{"compound": "Sn6GeSi5", "space_group": "P1", "system": "neutral Si vacancy (site 1 of 5), 24-atom cell, from the pure elements", "method": "PET-OMAD-S (machine-learned potential)", "formation energy [eV]": 0.95}
{"compound": "3R-NbSe2", "space_group": "R3m", "system": "sheet, 1 layer", "method": "LDA", "density of states within about 0.2 eV of the Fermi energy [states/eV per atom]": 0.909}
{"compound": "GeTiSn₂O₈", "space_group": "R3m", "method": "HSE", "calculated band-gap energy [eV]": 4.31}
{"compound": "barium tin oxide (BaSnO₂)", "space_group": "P2₁/c", "system": "(010) slab, slab thickness = 5.5 Å", "method": "GGA-PBE", "valence band maximum below the vacuum level [eV]": 3.17}
{"compound": "titanium nickel silicide (TiNiSi₂)", "space_group": "Pmn2₁", "method": "GGA-PBEsol", "density of states within about 0.2 eV of the Fermi energy [states/eV per atom]": 0.356}
{"compound": "silver copper sulfide (AgCuS)", "space_group": "Cmcm", "system": "(100) slab, slab thickness = 5.8 Å", "method": "LDA", "remark": "doubtful: it includes the strain energy of another functional's geometry", "surface energy σ [J m-2]": 0.49}
{"compound": "ordered MgSn₀.₅Ge₀.₅N₂", "space_group": "Pc", "method": "GGA-PBE", "hole eff. mass (directional harmonic avg.) [m_e]": 0.513}
{"compound": "rock-salt NbC", "space_group": "Fm-3m", "method": "PET-OMAD-S (machine-learned potential)", "ΔHf [eV per atom]": -0.63, "observed": "formation enthalpy -139.8 kJ/mol (fcc, 298 K)"}
{"compound": "cobalt zirconium silicide (Co₂ZrSi₂)", "space_group": "Fmmm", "method": "r²SCAN", "density of states within about 0.4 eV of the Fermi energy [states/eV per atom]": 0.480}
{"compound": "ordered Zn₀.₅Cd₀.₅In₂O₄", "space_group": "F-43m", "method": "GGA-PBE", "electron effective mass m* [m_e]": 0.16}
{"compound": "Li₃Ga₂ intermetallic", "space_group": "R-3m", "system": "neutral V_Ga defect, in the gallium-rich limit, using a cell of 35 atoms", "method": "GGA-PBEsol", "formation energy [eV]": 1.37}
{"compound": "ordered In₀.₅Ga₀.₅N", "space_group": "P3m1", "system": "neutral Ga_In defect, pure-element reservoirs, 36-atom supercell", "method": "GGA-PBE", "remark": "doubtful: it includes the strain energy of another functional's geometry", "formation energy [eV]": -1.50}
{"compound": "In₃Sn intermetallic", "space_group": "Cmmm", "method": "revPBE+D3", "density of states within about 0.4 eV of the Fermi energy [states/eV per atom]": 0.476}
{"compound": "gallium(II) sulfide (GaS)", "system": "neutral S_Ga defect in a sheet, 36-atom supercell", "method": "HSE", "remark": "doubtful", "valence band maximum below the vacuum level [eV]": 6.49}
{"compound": "Zn₂CdGa₂GeO₈", "space_group": "Cm", "method": "GGA-PBE", "mean atomic volume [Å3/atom]": 11.7}
{"compound": "ordered Hf₀.₂Zr₀.₄Ti₀.₄N", "space_group": "Cm", "system": "O_N defect (next to 1 Hf, 1 Ti and 4 Zr), 1/15 substitution", "method": "r2SCAN+D3(BJ)-ATM", "density of states within about 0.4 eV of the Fermi energy [states/eV per atom]": 0.367}
{"compound": "orthorhombic platinum monogermanide", "system": "(001) slab, slab thickness = 12.2 Å", "method": "GGA-PBEsol", "avg. NN distance rNN [Å]": 2.483, "vertical distance between the film's topmost and bottommost nuclei [Å]": 11.30, "minimum interatomic distance [Å]": 2.445}
{"compound": "ordered Sn₀.₂Si₀.₃Ge₀.₅", "space_group": "Cm", "system": "neutral V_Ge defect (site 2 of 3), pure-element reservoirs, 30-atom supercell", "method": "LDA", "remark": "doubtful: it includes the strain energy of another functional's geometry", "formation energy [eV]": 2.28}
{"compound": "FeB-type TiSi", "space_group": "Pnma", "system": "neutral Ti vacancy, 32-atom cell", "method": "GGA-PBEsol", "density of states within about 0.4 eV of the Fermi energy [states/eV per atom]": 0.492}
{"compound": "AuAg₂ intermetallic", "space_group": "Cm", "method": "GGA-PBEsol", "unit cell dimension a [Å]": 14.83, "lattice parameter b [Å]": 2.878, "c-axis length [Å]": 10.65}
{"compound": "SbVSe₄", "space_group": "P-6m2", "method": "PBE+D3(BJ)", "unit cell dimension a [Å]": 3.467, "c-axis length [Å]": 12.82}
{"compound": "Ga6Te2SeS3", "system": "sheet", "method": "LDA", "remark": "doubtful: it includes the strain energy of another functional's geometry", "ΔHf [eV per atom]": -0.50}
{"compound": "ordered Sc₀.₂₅In₀.₂₅Al₀.₅N", "space_group": "R3m", "system": "neutral In_Sc defect, pure-element reservoirs, 32-atom supercell", "method": "GGA-PBEsol", "remark": "doubtful: it includes the strain energy of another functional's geometry", "formation energy [eV]": 4.65}
{"compound": "GaB₂N₂As", "space_group": "Cm", "system": "(010) slab, slab thickness = 6.0 Å", "method": "PET-MAD-S 1.6+D3(BJ) (machine-learned potential)", "remark": "doubtful: the cells may differ in a second way, such as a distortion that only some of them made, so their differences needn't come from the stated change", "surface energy σ [J m-2]": -0.20}
{"compound": "Pb5S2Se3", "space_group": "C2/m", "system": "(110) surface, 12.3 Å film", "method": "LDA", "remark": "doubtful: it includes the strain energy of another functional's geometry", "surface energy σ [J m-2]": 0.58}
{"compound": "magnesium tantalum niobium oxide (MgTaNbO₆)", "space_group": "P-42₁m", "system": "(001) slab, slab thickness = 9.2 Å", "method": "WC", "valence band maximum below the vacuum level [eV]": 7.46}
{"compound": "Hf4ZrN5", "space_group": "C2/m", "system": "neutral H interstitial, 30-atom cell", "method": "LAK", "density of states within about 0.4 eV of the Fermi energy [states/eV per atom]": 0.273}
{"compound": "tungsten molybdenum nitride (WMoN)", "space_group": "I4₁md", "system": "(110) slab, slab thickness = 6.0 Å", "method": "GGA-PBEsol", "density of states within about 0.2 eV of the Fermi energy [states/eV per atom]": 0.811}
{"compound": "TiB", "space_group": "Pnma", "method": "GGA-PBEsol", "unit cell dimension a [Å]": 6.058, "lattice parameter b [Å]": 3.034, "c-axis length [Å]": 4.527, "ρ [g/cm3]": 4.684, "avg. NN distance rNN [Å]": 2.070, "minimum interatomic distance [Å]": 1.805, "observed": "a = 6.12, b = 3.06, c = 4.56 Å (diffraction, on the paper's own axes), density 4.5 g/cm³"}
{"compound": "scheelite-type PWO", "system": "(001) slab, slab thickness = 9.2 Å", "method": "GGA-PBE", "avg. NN distance rNN [Å]": 1.937, "vertical distance between the film's topmost and bottommost nuclei [Å]": 7.935, "minimum interatomic distance [Å]": 1.776}
{"compound": "ordered PdTe₀.₅Se₁.₅", "system": "2D sheet", "method": "HSE", "remark": "doubtful: the step to a band edge, which was taken from another method's bands, may not hold here", "valence band maximum below the vacuum level [eV]": 5.83}
{"compound": "Ge2Si3", "space_group": "C2/m", "system": "(001) surface, 16.0 Å film, hydrogen-capped", "method": "LDA", "electron affinity χ [eV]": 3.69}